monoclinic InSb2S4Cl (C2/m), 2D sheet, 2L | LDA | calculated band gap: 1.44 eV; vs observed: bulk InSb2S4Cl (C2/m): band gap = 1.8 eV (UV-vis diffuse reflectance)
tiemannite (HgSe), (110) facet, d_slab = 4.3 Å | PBEsol+D3 | calculated band gap: 1.30 eV; vs observed: bulk HgSe (F-43m): band gap = 0.0 eV (zero-gap material)
Tl3AsSe2S (Cm) | MS2 | calculated band gap: 0.83 eV
tetragonal LaIrP(110) (I41md), d_slab = 8.7 Å | optB88-vdW | calculated band gap: 0.00 eV; vs observed: bulk LaIrP (I41md): band gap = 0 eV (a metal, no gap)
Sn2AsBr (Pmn21) | GLLB-SC | calculated band gap: 0.74 eV
HfVO4, (110) surface slab, ~7 Å thick ({100} of the parent tetragonal lattice), outermost O replaced by S | PBE | calculated band gap: 0.00 eV
orthorhombic SiO2 (C2221) | r2SCAN | calculated band gap: 6.32 eV; vs observed: SiO2 (amorphous): band gap = 8.8 eV (photoconductivity threshold taken as the gap)
Ge2SiN4 (P21/m), (010) surface, 7.6 Å film | LDA | calculated band gap: 0.82 eV
tetragonal BaPd2BiAs (P4mm) | r2SCAN | calculated band gap: 0.00 eV
hexagonal WS2 (P63/mmc) | LDA | calculated band gap: 0.83 eV; vs observed: band gap = 1.35 eV (indirect, bulk)
sphalerite-type CdTe(110), d_slab = 18.4 Å | PBEsol | calculated band gap: 1.09 eV; vs observed: bulk CdTe (zinc blende, F-43m): band gap = 1.5 eV
Ni3In2Bi2 (C2/m), (001) surface, 10.2 Å film | LDA | calculated band gap: 0.00 eV
PdNiInSb, (100) film, about 7 Å thick (on the ordered crystal's own axes), with Au for the outermost In | r2SCAN | calculated band gap: 0.00 eV
hexagonal CaCdAsBr(11-20) (P-6m2), d_slab = 9.6 Å | HSE06 | calculated band gap: 2.18 eV
chloromagnesite (MgCl2), 2D sheet, thickness 1 layer | HSE06 | calculated band gap: 7.53 eV; vs observed: bulk MgCl2 (R-3m): band gap = 9.2 eV
monoclinic ordered Zr0.5Ti0.5Si (P21/m) | PW91+SOC | calculated band gap: 0.00 eV